Simulation summary

Sn2Ir (Fm-3m, #225), -0.75% biaxial strain in the (110) plane by LDA -> density of states within about 0.2 eV of the Fermi level 0.426 states/eV per atom, mean Fermi velocity 7.645 10⁵ m/s, energy relative to the unstrained cell 1.105 meV/atom, mean in-plane stress, positive in tension -1.254 GPa
AlSrB2O6 (R-3, #148) by PBEsol -> density of states within about 0.2 eV of the Fermi level 0.971 states/eV per atom
antiperovskite Sc3InN (Pm-3m) by vdW-DF-cx -> density of states within about 0.2 eV of the Fermi level 0.469 states/eV per atom
NbVTiN3 (P3m1, #156) by WC -> density of states within about 0.2 eV of the Fermi level 0.558 states/eV per atom
YSc2Ge4 (Immm) by HISS+SOC -> density of states within about 0.2 eV of the Fermi level 0.247 states/eV per atom
GaNiPtMn (F-43m, #216) by PBEsol -> density of states within about 0.2 eV of the Fermi level 0.617 states/eV per atom, mean Fermi velocity 4.703 10⁵ m/s, spin polarisation near the Fermi level -28.99 %, largest spin moment on one atom 3.507 μB
tantalum diselenide (R-3m, #166), +2.4% uniaxial strain along [1-100] by HSE06+D3(BJ) -> density of states within about 0.2 eV of the Fermi level 0.447 states/eV per atom, mean Fermi velocity 6.259 10⁵ m/s
Fe3Ti (Pm-3m, #221) by PBEsol -> density of states within about 0.2 eV of the Fermi level 1.376 states/eV per atom, mean Fermi velocity 2.415 10⁵ m/s, spin polarisation near the Fermi level -40.19 %, largest spin moment on one atom 1.370 μB
TiZr2Cu (P4mm) by LDA -> density of states within about 0.2 eV of the Fermi level 0.750 states/eV per atom, mean Fermi velocity 2.391 10⁵ m/s
manganese aluminum boride MAB phase, +2.4% biaxial strain in the (001) plane, other dimensions held by PBEsol -> density of states within about 0.2 eV of the Fermi level 0.561 states/eV per atom, spin polarisation near the Fermi level 21.08 %, largest spin moment on one atom 0.478 μB, energy relative to the unstrained cell 17.83 meV/atom, mean in-plane stress, positive in tension 12.58 GPa [expt.: unstrained Mn2AlB2 (Cmmm): ordered moment = 0.71 μB (for Mn, 1.6 K, neutron powder diffraction)]
AlPt5 (Cmmm, #65) by HSE06 -> density of states within about 0.2 eV of the Fermi level 0.566 states/eV per atom
MoAg2Br6 (R-3, #148), +0.5% uniaxial strain along [11-20] by rev-vdW-DF2 -> density of states within about 0.2 eV of the Fermi level 0.521 states/eV per atom, spin polarisation near the Fermi level 99.87 %, largest spin moment on one atom 1.775 μB, energy relative to the unstrained cell 0.041 meV/atom, uniaxial stress, positive in tension 0.129 GPa
ZnAg4Sr (P-6m2, #187), +1% biaxial strain in the (0001) plane by PBEsol (remark: doubtful) -> density of states within about 0.2 eV of the Fermi level 0.447 states/eV per atom
Ni2Se (Cmcm, #63) by r2SCAN -> density of states within about 0.2 eV of the Fermi level 1.045 states/eV per atom
ZnFe2Ti (P4/mmm, #123) by LDA -> density of states within about 0.2 eV of the Fermi level 1.062 states/eV per atom, mean Fermi velocity 1.807 10⁵ m/s, spin polarisation near the Fermi level -58.87 %, largest spin moment on one atom 1.560 μB
WCrO3 (R-3c, #167) by v2-sregTM -> density of states within about 0.2 eV of the Fermi level 0.668 states/eV per atom, spin polarisation near the Fermi level 23.11 %, largest spin moment on one atom 3.936 μB
PbBaNCl (Pmm2, #25), at 4.5 GPa by PBEsol -> density of states within about 0.2 eV of the Fermi level 0.227 states/eV per atom, mean Fermi velocity 4.735 10⁵ m/s
AuHf4GeC2 (P-6m2, #187), +1.5% biaxial strain in the (0001) plane by MVS -> density of states within about 0.2 eV of the Fermi level 0.418 states/eV per atom
Ni3PtFe4 (C2/m, #12) by v2-sregTM -> density of states within about 0.2 eV of the Fermi level 0.583 states/eV per atom, spin polarisation near the Fermi level -46.58 %, largest spin moment on one atom 2.740 μB
PtRh4Si2 (R-3m, #166), on the lattice of Rh4NiSi2 by r2SCAN -> density of states within about 0.2 eV of the Fermi level 0.544 states/eV per atom, elastic constant C11 340.6 GPa, elastic constant C12 383.7 GPa, elastic constant C13 257.4 GPa, elastic constant C33 320.9 GPa, elastic constant C44 95.30 GPa
In3Cu2Sb2 (C2/m, #12) by PBEsol -> density of states within about 0.2 eV of the Fermi level 0.375 states/eV per atom
Nb3V3Fe2 (Fmmm), Fmmm order with 50% unlike pairs by r2SCAN -> density of states within about 0.2 eV of the Fermi level 0.644 states/eV per atom, energy relative to the Fmmm order with 75% unlike pairs -24.92 meV/atom
rhombohedral bismuth (R-3m, #166), -0.75% uniaxial strain along [11-20] by r2SCAN (remark: doubtful: the k-mesh, or the interpolation on it, may be too coarse) -> density of states within about 0.2 eV of the Fermi level 0.073 states/eV per atom
Pd3Sc2Y (P4/mmm, #123), +0.8% biaxial strain in the (001) plane by WC -> density of states within about 0.2 eV of the Fermi level 0.683 states/eV per atom
IrCuAl (Imma) by MS-PBEl -> density of states within about 0.2 eV of the Fermi level 0.538 states/eV per atom
Ga2AgCuMn4 (Pm, #6) by r2SCAN (remark: doubtful: the run may have ended in a false, metastable or unconverged electronic or spin state) -> density of states within about 0.2 eV of the Fermi level 0.535 states/eV per atom
CuNi2Se6 (C2/m, #12), -2% uniaxial strain along [010] by HSE12 -> density of states within about 0.2 eV of the Fermi level 0.364 states/eV per atom
CoSmGe (P4/nmm, #129) by PBEsol+SOC -> density of states within about 0.2 eV of the Fermi level 3.386 states/eV per atom, largest spin moment on one atom 5.442 μB, largest orbital moment on one atom, in size 1.760 μB
Al5CuRu4 (P4/mmm, #123), -3% uniaxial strain along [100] by AM05 -> density of states within about 0.2 eV of the Fermi level 0.594 states/eV per atom
Ni5V (C2/m, #12) by PBEsol -> density of states within about 0.2 eV of the Fermi level 1.040 states/eV per atom, shear modulus (Hill average) 105.7 GPa, Young's modulus (Hill average) 276.5 GPa, Poisson's ratio (Hill average) 0.308, longitudinal speed of sound in a polycrystal 6.509 km/s, transverse speed of sound in a polycrystal 3.431 km/s
Ti4CoCu3 (Pmm2) by r2SCAN -> density of states within about 0.2 eV of the Fermi level 0.772 states/eV per atom, spin polarisation near the Fermi level 38.89 %, largest spin moment on one atom 0.661 μB
In3BAs2Sb2 (P3m1, #156) by PBEsol -> density of states within about 0.2 eV of the Fermi level 0.221 states/eV per atom